First-principles data

| crystal | space group | functional | average volume per atom [Å^3/atom] | experiment |
|---|---|---|---|---|
| wurtzite zinc sulphide | No. 186 | PBEsol+D3(BJ) | 18.7 | volume 19.81 Å³/atom (diffraction) |